Computed values

## Mo2 S3 Se1 (P2_1/m, #11)
GW (G0W0 from PBE) results
calculated Eg: 1.04 eV
observed: Mo2 S3 Se1 (alloy, P63/mmc): optical gap 1.79 eV (1 layer, photoluminescence)